- ferroelectric LiNbO$_3$, uniaxially strained by +2.4% along [0001]: r²SCAN (remark: without LO-TO splitting) maximum zone-center phonon frequency (no LO-TO splitting) 883 cm^-1 [measured: unstrained LiNbO3 (R-3): highest zone-centre phonon = 738 cm⁻¹ (powder, Raman scattering)]